Computed values

Ti6RuCo3Cu2 in P4mm was studied in vdW-DF2, where its DOS within ~0.4 eV of EF equals 1.180 states/eV per atom, its spin polarization near the Fermi level equals 0.94 % and its highest spin moment of any atom equals 0.286 μ_B.
Within r²SCAN, the point defect Ga_Pb in HgPb2Sn3Te6 in P-1 (on 1 of 6 sublattice sites) is found to have a DOS within ~0.4 eV of EF of 0.324 states/eV per atom.
Within GGA-PBEsol, the neutral point defect V_Ag (site 7 of 7) in Ag14GaGe in Amm2 (32-site supercell) is found to have a DOS within ~0.4 eV of EF of 0.298 states/eV per atom.
Within HISS, Se substituting for Te in PdTe2 in P-3m1 (1 in 36) is found to have a DOS within ~0.4 eV of EF of 0.367 states/eV per atom.
The neutral point defect Ni_Ge (next to 3 Co and 7 Ni) in CoGeNi in Pmc21 (24-site supercell) was studied in r²SCAN, where its DOS within ~0.4 eV of EF equals 0.683 states/eV per atom, its spin polarization near the Fermi level equals -39.59 %, its net spin magnetisation per cell equals 9.995 μ_B and its highest spin moment of any atom equals 1.448 μ_B.
Within r²SCAN, the neutral point defect Al_Sn in AlPt5Sn in P4/mmm (28-site supercell) is found to have a DOS within ~0.4 eV of EF of 0.476 states/eV per atom.
Within TM, the point defect Ta_W in C14 Be2W (on 1 of 12 sublattice sites) is found to have a DOS within ~0.4 eV of EF of 0.257 states/eV per atom.
The point defect In_Sn in CuPd2Sn in P4/mmm (on 1 of 8 sublattice sites) was studied in HISS, where its DOS within ~0.4 eV of EF equals 0.341 states/eV per atom.
Within vdW-DF, the neutral point defect H_i in Au2CaGe2 in I4/mmm (25-site supercell) is found to have a DOS within ~0.4 eV of EF of 0.307 states/eV per atom.
Within GGA-PBEsol, Hg substituting for Zn in PtAu2Zn in P4mm (1 in 8) is found to have a DOS within ~0.4 eV of EF of 0.309 states/eV per atom.
Within r²SCAN, Fe substituting for Ni (site 2 of 3) in Hf2PdNi3Al2 in P-4m2 (1 in 12) is found to have a DOS within ~0.4 eV of EF of 0.594 states/eV per atom.
The neutral point defect O_i in strontium in Im-3m (32-site supercell) was studied in r²SCAN, where its DOS within ~0.4 eV of EF equals 1.366 states/eV per atom.
Within BEEF-vdW, the point defect Li_Ga (12-fold site) in Ga5IrZr in P4/mmm (on 1 of 20 sublattice sites) is found to have a DOS within ~0.4 eV of EF of 0.375 states/eV per atom.
trirutile O6V2W was studied in GGA-PBEsol, where its DOS within ~0.4 eV of EF equals 0.571 states/eV per atom, its spin polarization near the Fermi level equals 42.51 % and its highest spin moment of any atom equals 1.233 μ_B. When it is measured, the ordered moment is 0.9 μB (for V, neutron powder diffraction).
The point defect Si_As in As2GaNi7 in I4/mmm (on 1 of 10 sublattice sites) was studied in SG4, where its DOS within ~0.4 eV of EF equals 0.593 states/eV per atom.
Within HSE, AgGaZn2 in P4/mmm (remark: doubtful: the k-mesh, or the interpolation on it, may be too coarse) is found to have a DOS within ~0.4 eV of EF of 0.235 states/eV per atom.
Sn substituting for In in LaZnIn in P63mc (1 in 8) was studied in r2SCAN+rVV10, where its DOS within ~0.4 eV of EF equals 0.378 states/eV per atom.
The point defect Zr_Ca in BaCa2PtSr in P2/m (on 1 of 12 sublattice sites) was studied in GGA-PBEsol, where its DOS within ~0.4 eV of EF equals 0.894 states/eV per atom.
Within r²SCAN, the neutral point defect V_Sr in Ga6RhSr in P4/mmm (32-site supercell) is found to have a DOS within ~0.4 eV of EF of 0.359 states/eV per atom.
InGaAl2Sb4 in P-42m was studied in GGA-PBEsol, where its DOS within ~0.4 eV of EF equals 0.403 states/eV per atom.
Within optB86b-vdW, HfPdCu in P4/mmm is found to have a DOS within ~0.4 eV of EF of 0.463 states/eV per atom.
Within TASK, the point defect Bi_Sb in AsHgSb in P3m1 (on 1 of 9 sublattice sites) (remark: doubtful) is found to have a DOS within ~0.4 eV of EF of 0.245 states/eV per atom.
The point defect Hg_Ga in niobium gallium carbide MAX phase in P63/mmc (on 1 of 8 sublattice sites) was studied in optPBE-vdW, where its DOS within ~0.4 eV of EF equals 0.421 states/eV per atom.
Cu substituting for Co in Ru5Co in P-3m1 (25% Cu) was studied in r²SCAN, where its DOS within ~0.4 eV of EF equals 0.829 states/eV per atom, its spin polarization near the Fermi level equals -3.66 % and its highest spin moment of any atom equals 1.845 μ_B.